Within DFT-PBE, In$_2$AlAs$_3$ (P3m1) (-2.4% uniaxial strain along [11-20]) is found to have an energy difference ΔE with respect to the unstrained lattice of 3.755 meV/atom and a uniaxial stress σ (positive in tension) of -1.878 GPa.
Within DFT (LDA), Zn2STe (P3m1) (-2.25% biaxial strain in the (11-20) plane) is found to have a lowest zone-center optical phonon frequency (negative if imaginary) of 44.94 1/cm.
Bi$_2$Fe$_4$O$_9$ (P2$_1$/c) was studied in PBE+U, where its average volume per atom equals 14.2 Å³ per atom. In experiments on Bi2Fe4O9 (Pbam), the volume is 13.34 Å³/atom (diffraction).
Within DFT-PBE, PdPt2Ni (Pmmm) (-1.2% uniaxial strain along [010]) is found to have a cell parameter a of 2.757 angstrom, a lattice parameter b of 3.762 angstrom, a cell parameter along the c axis of 5.571 angstrom, a mass per unit volume of 15.96 g/cm3, a mean nearest-neighbour (NN) spacing of 2.687 angstrom and a shortest Pd–neighbor distance in the first coordination shell of 2.750 angstrom.
SnPbGe$_2$Se$_4$ (Pm) (+1.5% biaxial strain in the (001) plane) was studied in DFT (LDA), where its hole effective mass m$_h$* harmonically averaged over directions equals 0.403 m0, its energy difference ΔE with respect to the unstrained lattice equals 3.139 meV/atom and its avg. in-plane stress (+ = tension) equals 1.341 GPa.
Ba$_2$CuSe$_3$ (P$\bar{6}$) (at 1.5 GPa) was studied in DFT-PBEsol, where its average volume per atom equals 36.1 Å³ per atom.
ordered Si$_{0.125}$Ge$_{0.875}$ (P$\bar{4}$3m) (-0.5% biaxial strain in the (001) plane) was studied in SevenNet-l3i5 (machine-learned potential), where its energy difference ΔE with respect to the unstrained lattice equals 0.383 meV/atom and its avg. in-plane stress (+ = tension) equals -0.530 GPa.
Within DFT-PBE, Cu2ZrP2 (P-3m1) is found to have a near-Fermi-level density of states (DOS, window half-width ≈ 0.2 eV) of 0.141 states/eV per atom.
Within DFT-PBEsol, CuGaOSe (R3m) (at 1.5 GPa) is found to have a near-Fermi-level density of states (DOS, window half-width ≈ 0.2 eV) of 0.389 states/eV per atom and an average band velocity magnitude at E$_F$ of 3.054 10⁵ m/s.
AuCu$_3$Sn$_4$ (P$\bar{6}$m2) was studied in DFT-PBEsol, where its average volume per atom equals 19.3 Å³ per atom.
Within HSE06@PBE, ordered Mg$_{0.5}$Zn$_{0.5}$Te (P3m1) (+4.5% biaxial strain in the (11-20) plane, other dimensions held) is found to have a calculated E$_g$^dir of 1.715 eV.
Within MACE-MPA-0 (machine-learned potential), HfZrGe2O8 (P2) is found to have a modulus of rigidity (Hill average) of 69.04 GPa, an E$_{VRH}$ of 183.1 GPa, a polycrystalline Poisson's ratio ν (Hill average) of 0.326, a v$_L$ (polycrystal) of 6.268 km/s, a shear sound speed (polycrystalline) of 3.188 km/s and an elastic-constant Debye temperature T$_D$ of 477.4 K.
α-SnS (Pnma) was studied in rev-vdW-DF2, where its cell parameter a equals 11.35 angstrom, its lattice parameter b equals 4.026 angstrom, its cell parameter along the c axis equals 4.314 angstrom, its mass per unit volume equals 5.082 g/cm3 and its mean nearest-neighbour (NN) spacing equals 2.648 angstrom. In the lab, it shows a = 11.201, b = 3.988, c = 4.332 Å (powder XRD, on the paper's own axes) and a density of 5.197 g/cm³ (herzenbergite, GeS type, 298 K, X-ray diffraction).
Within DFT-PBEsol, MgZnSn$_2$O$_6$ (R3) (-2% biaxial strain in the (0001) plane) is found to have a cell parameter a of 5.186 angstrom, a cell parameter along the c axis of 14.34 angstrom, a mass per unit volume of 6.312 g/cm3, a mean nearest-neighbour (NN) spacing of 2.019 angstrom, a shortest Zn–neighbor distance in the first coordination shell of 2.014 angstrom and a longest center-to-vertex distance in the Zn coordination polyhedron of 2.014 angstrom.
Within DFT-PBEsol, iron palladium (P6$_3$/mmc) (+2% biaxial strain in the (0001) plane) is found to have a net magnetic moment μ of 1.60 Bohr magnetons per atom. As measured, unstrained Fe0.5Pd0.5 (alloy, Fm-3m) has a saturation moment per atom of 1.586 μB.
Within HSE06@PBE, Tl$_3$Br$_2$I (P$\bar{6}$m2) (+1% uniaxial strain along [0001], other dimensions held) is found to have a calculated E$_g$^dir of 2.250 eV.
Within PET-OMat-S (machine-learned potential), CoPtNi$_2$ (R3m) is found to have an elastic tensor component C$_{44}$ of 80.13 GPa, a polycrystalline Poisson's ratio ν (Hill average) of 0.296, a v$_L$ (polycrystal) of 5.182 km/s, a shear sound speed (polycrystalline) of 2.789 km/s and an elastic-constant Debye temperature T$_D$ of 401.3 K.
Within SevenNet-l3i5 (machine-learned potential), InGaNAs (P3m1) is found to have an average volume per atom of 19.7 Å³ per atom.
MgCdSn$_2$O$_6$ (R3) (-2% biaxial strain in the (0001) plane) was studied in HSE06@PBE, where its calculated energy band gap equals 3.30 eV.
Within DFT (LDA), Ge$_3$SSe$_2$ (P$\bar{3}$m1) is found to have an elastic tensor component C$_{44}$ of 76.96 GPa, a polycrystalline Poisson's ratio ν (Hill average) of 0.195, a v$_L$ (polycrystal) of 5.079 km/s, a shear sound speed (polycrystalline) of 3.126 km/s and an elastic-constant Debye temperature T$_D$ of 377.2 K.
ordered Sn$_{0.125}$Ge$_{0.125}$Si$_{0.75}$ (P$\bar{4}$2m) (at 2 GPa) was studied in GW (G0W0@PBE), where its calculated energy band gap equals 0.51 eV.
Within DFT-PBEsol, CaZn$_4$Cu (Cmmm) (+0.75% biaxial strain in the (001) plane) is found to have an average volume per atom of 16.5 Å³ per atom.
Within PBE0, alpha-rubidium tetrafluoroaluminate (P4/mbm) is found to have a calculated E$_g$^dir of 10.01 eV.
Within PBE+U, CuMnTiO$_4$ (Imma) is found to have a formation energy from the elements of -2.30 eV/atom.